LaSO in Cmce, orthorhombic was studied in r2SCAN meta-GGA, where its lattice constant a equals 13.25 Å, its lattice constant b equals 5.945 Å, its lattice constant c equals 5.939 Å, its density equals 5.309 g/cm³, its mean distance to the nearest neighbour equals 2.289 Å and its shortest distance from S to its first shell of neighbours equals 2.093 Å. When it is measured, a = 13.215, b = 5.943, c = 5.938 Å (diffraction, on the paper's own axes).